First-principles data

Within HSE06, TiCrN2 (P4/mmm) is found to have a calculated bandgap energy of 0.0 eV.
Within PBEsol+D3(BJ), Rb2SCl6 (Fm-3m) is found to have a static ε_r of 8.
In experiments on ZnS (4-layer polytype, P63mc) at ambient pressure, the volume is 19.81 Å³/atom (diffraction). 6H-zinc(II) sulfide (at 3 GPa) was studied in PBEsol, where its volume equals 19 Å3/atom.
Within TM, Al3NP2 (C222) (remark: doubtful: the gap is so narrow that the bands may be crossed or inverted) is found to have a calculated smallest direct gap of 0.391 eV.